DFT results

Q: What does mBEEF give for MgIn2 (I4/mmm)?
A: The calculated E_gap is 0.00 eV.

Task: estimate the PET-OMAD-S (machine-learned potential) result for CuBSSe (Cc) (-0.8% biaxial strain in the (100) plane).
Answer: energy difference ΔE with respect to the unstrained lattice 1.407 meV atom⁻¹ and average in-plane stress (tensile positive) -1.844 GPa

Measurements on unstrained PbWO4 (I41/a) find a band gap of 4.7 eV (thermoluminescence and photocurrent).
Q: What does DFT (LDA) give for scheelite-type PbWO4 (+0.5% uniaxial deformation along [001])?
A: The calculated minimum vertical band gap is 3.370 eV.

Task: estimate the WC result for CoCu2 (P-3m1).
Answer: DOS near EF (about ±0.2 eV) 0.775 states/eV per atom, avg. Fermi velocity vF 3.997 10⁵ m/s, near-EF spin polarization -54.71 % and maximum atom-resolved spin moment 1.579 Bohr magnetons

Q: What does DFT-HSE06 give for Mg2SnSiAs4 (I-4) (-1% biaxial strain in the (100) plane)?
A: The calculated E_gap is 1.95 eV.

Task: estimate the DFT (LDA) result for La2Co2PbGe3Si2 (Cm).
Answer: DOS near EF (about ±0.4 eV) 0.385 states/eV per atom

Task: estimate the SevenNet-0 (machine-learned potential) result for PbMn2SeTe2 (P3m1) (remark: not the ground state).
Answer: bulk modulus K 37 GPa

Q: What does DFT-r2SCAN give for LiZrPdAl (P4_2/mmc)?
A: The ρ is 5.921 g/cm³ and the mean nearest-neighbor separation is 2.771 Å.

Q: What does DFT-r2SCAN give for Pb3CdSe2Te2 (R-3m) (biaxially strained by -0.75% in the (11-20) plane)?
A: The electron effective mass is 0.16 m0.

Task: estimate the DFT-r2SCAN result for SrLaAgS2Se (Cmcm).
Answer: formation enthalpy -1.85 eV/atom

Task: estimate the WC result for UCo2Ge2 (I4/mmm) (biaxially strained by +2.4% in the (001) plane) (remark: doubtful: the cells may be in different spin or electronic states, so their differences needn't come from the stated change).
Answer: DOS near EF (about ±0.2 eV) 2.307 states/eV per atom, near-EF spin polarization 38.34 % and maximum atom-resolved spin moment 1.634 Bohr magnetons

Task: estimate the HSE06+D3(BJ) result for ZrMo2O8 (C2/m) (+1.6% uniaxial deformation along [001]).
Answer: calculated E_gap 4.32 eV

Q: What does DFT-HSE06 give for La4RhAg3 (Pmm2) (biaxially strained by -0.75% in the (100) plane)?
A: The DOS near EF (about ±0.2 eV) is 0.646 states/eV per atom, the energy difference ΔE with respect to the unstrained lattice is 0.611 meV atom⁻¹ and the average in-plane stress (tensile positive) is -0.463 GPa.

Task: estimate the WC result for BaRhO3 (P6_3/mmc).
Answer: DOS near EF (about ±0.2 eV) 0.560 states/eV per atom

Task: estimate the DFT-r2SCAN result for Mn7Pb (Fm-3m) (in the Mn7Ge lattice).
Answer: calculated E_gap 0.00 eV

Task: estimate the DFT-PBEsol result for Sr2Zn4Ga3Sn (P-4m2) (2 GPa).
Answer: DOS near EF (about ±0.2 eV) 0.334 states/eV per atom

Task: estimate the DFT (LDA) result for C16Co2F24S8 (P-1) (remark: doubtful: it includes the strain energy of another functional's geometry).
Answer: formation enthalpy -1.19 eV/atom

Q: What does DFT-PBEsol give for Li5AgO4 (C2/m)?
A: The electron effective mass is 0.96 m0.

Q: What does mBEEF give for VMo2TaSe8 (P3m1) (under uniaxial strain of +1.5% in the [11-20] direction, other dimensions fixed)?
A: The net magnetic moment μ is 0.15 μB/atom.

Task: estimate the DFT-PBEsol result for HfTa (Pm-3m) (biaxially strained by -2.25% in the (001) plane).
Answer: ρ 15.55 g/cm³, mean nearest-neighbor separation 2.924 Å, shortest Ta nearest-neighbour distance 2.924 Å, largest Ta–ligand distance in the first coordination shell 2.924 Å and out-of-plane strain normal to (001) 4.183 %

Task: estimate the evGW0@PBEsol result for B8P6SbAs (Amm2) (-3.6% uniaxial strain along [001]).
Answer: calculated E_gap 1.01 eV

Task: estimate the PET-OMat-S (machine-learned potential) result for chalcopyrite CdSnAs2 (biaxially strained by -1.5% in the (001) plane).
Answer: mean atomic volume 29.2 Å3/atom

Q: What does GFN1-xTB (tight binding) give for TiMo2S8 (C2/m)?
A: The mean atomic volume is 19.8 Å3/atom.

Q: What does DFT (LDA) give for InScN2 (Pmc21)?
A: The electron effective mass is 0.37 m0.